Simulation summary

r2SCAN+rVV10 predicts that tetragonal MgCu2SiTe4 in I-42m, No. 121 has a calculated least direct gap of 1.11 eV and a calculated band gap with spin-orbit coupling of 0.87 eV. r2SCAN meta-GGA gives Lu2MgS4 in Fd-3m a calculated least direct gap of 2.33 eV. r2SCAN+rVV10 gives cubic cesium europium chloride (CsEuCl3) in Pm-3m, No. 221 a calculated least direct gap of 1.01 eV. As measured, CsEuCl3 (P4/mbm) has an optical gap of 2.91 eV (powder, diffuse reflectance). r2SCAN+rVV10 gives tetragonal CdAg2GeTe4 in I-4, No. 82 a calculated least direct gap of 0.36 eV and a calculated band gap with spin-orbit coupling of 0.17 eV. r2SCAN+rVV10 gives rhombohedral CeKS2 in R-3m, No. 166 a calculated least direct gap of 0.82 eV. r2SCAN meta-GGA gives orthorhombic Al2GeO4 in Ama2, No. 40 a calculated least direct gap of 4.69 eV. r2SCAN meta-GGA gives monoclinic manganese thiochromite (MnCr2S4) in C2/m, No. 12 a calculated least direct gap of 1.00 eV. r2SCAN meta-GGA gives Sr6YAl(BO3)6 in R-3 a calculated least direct gap of 5.78 eV. r2SCAN+U gives rhombohedral CrAlF6 in R-3, No. 148 a calculated least direct gap of 3.86 eV. r2SCAN meta-GGA gives double perovskite RuDySr2O6 (remark: 4f levels left out) a calculated least direct gap of 1.28 eV. r2SCAN+U gives BiCrO3 in C2/c a calculated least direct gap of 2.25 eV and a calculated band gap with spin-orbit coupling of 1.72 eV. Experimentally, BiCrO3 (C2/c) has a band gap of 1.4 eV (monoclinic distorted perovskite, powder, soft X-ray emission and absorption). r2SCAN+U predicts that γ-cobalt metavanadate in P-1, No. 2 has a calculated least direct gap of 2.06 eV.